GeSiO4 [P21], (100) surface, 8.8 Å film
functional: DFT-PBE
electron affinity: 5.6 eV

SnO [#31], sheet, 4 layers
functional: PBE+D3(BJ)
mean distance to the nearest neighbour: 2.142 Å
height between the outermost atoms: 19.73 Å
mean spacing of the layers: 5.689 Å

Ba2BiTaO6 [R-3], Hf substituting for Bi, 1 in 4
functional: DFT-PBE
lattice constant a: 6.088 Å
lattice constant c: 14.76 Å
mean distance from the doped site to its 6 nearest neighbours: 2.164 Å
change in volume per atom: -2.851 %

α-ThSi2-type LaSi2 [I41/amd], (100) surface, 4.3 Å film
functional: DFT-PBEsol
surface energy: 1.2 J/m2

PbFCl-type SrFCl
functional: DFT (LDA)
volume: 19 Å³/atom
observed: volume = 19.74 Å³/atom (diffraction)

MgCd3ZnTe5 [#160], (11-20) face, 6.8 Å film
functional: LAK
calculated band gap: 2.1 eV

TaV3P4 [Cm]
functional: SevenNet-l3i5 (machine-learned potential)
formation energy: -0.8 eV/atom

TaNb3 [#225]
functional: r²SCAN+rVV10
density of states within about 0.4 eV of the Fermi level: 1.337 states/eV per atom

Sn3Si5 [#38]
functional: PET-OMat-S (machine-learned potential)
bulk modulus: 59 GPa

MgO [#139], P substituting for O, under +0.8% of biaxial strain in the (001) plane, 1 in 27
functional: DFT-PBEsol
calculated widest gap near the Fermi level: 2.496 eV
calculated gap between filled and empty levels: 0.000 eV
observed: undoped MgO (Fm-3m): band gap = 7.8 eV

B2 CaCd [#221]
functional: DFT-r2SCAN
volume: 28 Å³/atom

OsRuAl4 [#12]
functional: DFT-PBE
remark: doubtful: it includes the strain energy of another functional's geometry
formation energy: -0.6 eV/atom

BN [P-6m2], neutral Li interstitial, 48-atom cell, B-rich
functional: DFT-PBEsol
remark: doubtful: it includes the strain energy of another functional's geometry
formation energy: 1.9 eV

B3N2As [#44], (100) face, 5.7 Å film
functional: DFT-PBE
calculated smallest direct gap: 2.884 eV

D024 HfPd3
functional: DFT-r2SCAN
volume: 16 Å³/atom
observed: volume = 15.57 Å³/atom (diffraction)

NbSnS2Se2 [#156], neutral S interstitial, 24-atom cell
functional: PBE+D3(BJ)
largest shift of a host atom: 2.399 Å

MgZn3O4 [#156], neutral Mg interstitial, under -2% of biaxial strain in the (0001) plane, 32-atom cell, from the pure elements
functional: DFT-PBEsol
formation energy: 1.4 eV

InGaAl2N4 [#156], (11-20) face, 4.9 Å film
functional: DFT-PBE
surface energy: 1.6 J/m2

AgCuAl [#160], (11-20) face, 5.7 Å film
functional: DFT-PBE
density of states within about 0.2 eV of the Fermi level: 0.382 states/eV per atom

rock-salt KF, (110) face, 15.0 Å film
functional: DFT (LDA)
calculated band gap: 4.9 eV
observed: bulk KF (rocksalt, Fm-3m): band gap = 10.7 eV

Li4Ag2PbBi [#160], (11-20) face, 4.7 Å film
functional: DFT-PBEsol
surface energy: 0.6 J/m2

In2AsSb [P3m1], (11-20) surface, 4.4 Å film
functional: DFT-HSE06
ionization potential: 5.5 eV

GeSe, sheet
functional: DFT-PBE
ionization potential: 4.5 eV

Ag2CoSn [#129]
functional: DFT-PBEsol
density of states within about 0.2 eV of the Fermi level: 0.459 states/eV per atom